Computed values

delafossite SmCuO₂; hybrid DFT (HSE06); largest on-site spin moment 5.019 μ_B
NiOF₃ (space group C2/m, monoclinic); HISS; largest on-site spin moment 2.179 μ_B
MnBeSe₂ (space group I4̄2d, tetragonal); hybrid DFT (HSE06) (remark: not the ground state); largest on-site spin moment 4.504 μ_B
MnTe₂ (space group R3̄m, rhombohedral); hybrid DFT (HSE06); largest on-site spin moment 3.871 μ_B; vs experimental value: MnTe2 (cubic, Pa-3): ordered moment = 5 μB (for Mn, 4.2 K)
Na₂TlFeO₄ (space group P2/m, monoclinic); AM05; largest on-site spin moment 3.865 μ_B
W3VS2Se4Te2 (space group P3m1); HSEsol; largest on-site spin moment 1.283 μ_B
NpOSe (space group P4/nmm), +2.4% uniaxial strain along [100], other dimensions held; TASK; largest on-site spin moment 3.382 μ_B
CrRhF6 (space group P-31c), on the lattice of CuRhF6; GAM; largest on-site spin moment 2.921 μ_B
RbFeO₆I (space group P312, trigonal), under 10 GPa; revPBE0; largest on-site spin moment 1.886 μ_B
double perovskite Ba₂CoWO₆; hybrid DFT (HSE06); largest on-site spin moment 2.723 μ_B; vs experimental value: ordered moment = 2 μB (cubic double perovskite, rock-salt ordered, powder, for Co, 2 K, neutron diffraction)
Cu₂CoGaSe₄ (space group Fmm2, orthorhombic), UUD spin structure; hybrid DFT (HSE06); largest on-site spin moment 2.441 μ_B
Fe₃As₂O₈ (space group P1̄, triclinic); hybrid DFT (HSE06); largest on-site spin moment 3.545 μ_B